compound  space group  system  theory  remark  result  expt.
HfNbC2  R-3m  -  PBEsol  -  resistivity times mean free path, ρλ (in the basal plane) 11.14 10⁻¹⁶ Ω m²; resistivity times mean free path, ρλ (along c) 9.837 10⁻¹⁶ Ω m²  -
Ni₃Rh₅Ir  P31m, No. 157  on the lattice of Co5IrNi3  AM05  -  density of states within about 0.2 eV of the Fermi level 1.252 states/eV per atom  -
AlGaB₂P₄  Pm, No. 6  -  HSE06  -  calculated smallest direct gap 1.328 eV  -
SnV₂Zr₂Ge  Imma, No. 74  -  optB88-vdW  doubtful: it includes the strain energy of another functional's geometry  formation energy -0.44 eV/atom  -
WMoSi2C4  P3m1  -  r²SCAN  without LO-TO splitting  highest zone-center phonon 821 cm-1  -
CsIF₆  R-3m, No. 166  -  PBEsol  -  static dielectric constant 7.9  -
Sn3SiS4Te4  P1  -  HSE06+D3(BJ)  -  volume 29.6 Å³/atom  -
Ga₃RuZn₂  R-3m, No. 166  -  WC  -  density of states within about 0.2 eV of the Fermi level 0.247 states/eV per atom  -
Mg₂SiO₄  P-3m1, No. 164  +3.6% uniaxial strain along [11-20]  rigid-ion Morse (force field)  -  volume 10.9 Å³/atom  unstrained Mg2SiO4 (Pnma): volume = 10.33 Å³/atom (298 K, diffraction)
RhNbSi  F-43m, No. 216  -  PET-OMAD-S (machine-learned potential)  -  longitudinal speed of sound in a polycrystal 6.298 km/s; transverse speed of sound in a polycrystal 3.353 km/s; elastic Debye temperature 437.1 K  -
Pd₃Ir₃Ge₂Si  Amm2, No. 38  -  OFR2  -  density of states within about 0.2 eV of the Fermi level 0.457 states/eV per atom  -
cubic ReO₃  Pm-3m, No. 221  -  MS-B86bl  -  density of states within about 0.2 eV of the Fermi level 0.224 states/eV per atom; mean Fermi velocity 8.617 10⁵ m/s  -
PdRuTi₄  P4/mmm, No. 123  -  PBEsol  -  lowest optical phonon at the zone centre (negative if imaginary) 105.3 cm⁻¹  -
ScSe  P63/mmc  -  r²SCAN  -  volume 20.4 Å³/atom  ScSe (Fm-3m): volume = 20.09 Å³/atom (diffraction)
TeAsCl  P3m1, No. 156  -  r2SCAN+D3(BJ)  -  volume 26.7 Å³/atom  -
TaPt  P4/nmm  -3% biaxial strain in the (100) plane  HSE06  -  volume 16.3 Å³/atom  -
ScCsS₂  P6₃/mmc, No. 194  -  r²SCAN  -  volume 25.9 Å³/atom  -
Ca2RhPt3  R-3m  -  AM05  -  volume 17.9 Å³/atom  -
Y₃Ca  P4/mmm, No. 123  -  OFR2  -  density of states within about 0.2 eV of the Fermi level 1.671 states/eV per atom; mean Fermi velocity 1.941 10⁵ m/s; energy relative to the P-6m2 structure 28.30 meV/atom  -
ZnCo₄Cr₃  R-3m, No. 166  -  r²SCAN  -  volume 11.3 Å³/atom  -
Li2PdH6  Fm-3m  -  PET-OMAD-S (machine-learned potential)  -  shear modulus (Hill average) 16.66 GPa; Young's modulus (Hill average) 41.56 GPa; elastic constant C11 48.97 GPa; elastic constant C12 16.62 GPa; elastic constant C44 16.99 GPa; Poisson's ratio (Hill average) 0.247  -
MgCu2GeTeSe3  Cm  -  PBEsol0  -  calculated smallest direct gap 1.621 eV  -
LiAlSi2O6  C222  -  HSE06+BSE  -  binding energy of the lowest direct exciton 1.264 eV; energy of the lowest bright exciton 6.146 eV; refractive index at 589 nm with excitons 1.617  LiAlSi2O6 (spodumene, C2/c): refractive index = 1.66 (at 589 nm, single representative index of anisotropic mineral)
Zn₃RuY₄  P4/mmm, No. 123  on the lattice of Y4RuCu3  PBEsol  -  density of states within about 0.2 eV of the Fermi level 0.866 states/eV per atom  -